Simulation summary

1. In₃PAs₂(100) (#119), 6.4 Å thick layer: HSE ionisation energy 5.37 eV
2. InAlN₂(112̄0) (#156), 9.8 Å thick layer: LDA ionisation energy 5.56 eV
3. Al₂SeS (#160), two-dimensional crystal, 4-layer slab: HSE06@PBE (remark: doubtful) ionisation energy 5.95 eV
4. GaPO4 (I-4), (100) surface, 9.9 Å film: PBE0@PBE ionisation energy 10.27 eV
5. InGa2Al2As5 (Cm), (010) surface, 6.2 Å film: PBE+D3(BJ) ionisation energy 5.13 eV
6. MgCdZnO₃(112̄0) (#156), 5.0 Å thick layer: GGA-PBE ionisation energy 5.47 eV
7. aluminum antimonide(110), 10.9 Å thick layer: GGA-PBEsol ionisation energy 4.87 eV; vs lab value: ionisation energy = 5.22 eV ((110) face)
8. open-framework Si (Si24) (Cmcm), (001) surface, 19.1 Å film, hydrogen-capped: GGA-PBEsol ionisation energy 4.38 eV
9. Al₂AsSb(112̄0) (#156), 10.4 Å thick layer: GGA-PBEsol ionisation energy 5.06 eV
10. yttria(010) (#56), 18.2 Å thick layer: GGA-PBE ionisation energy 3.88 eV
11. 4H-germanium(0001), 13.3 Å slab, dangling bonds saturated with H: PW91 ionisation energy 4.45 eV
12. corundum-type indium(III) oxide(0001) (#167), 7.2 Å thick layer: GGA-PBE ionisation energy 6.71 eV; vs lab value: In2O3 (Ia-3): ionisation energy = 8.15 eV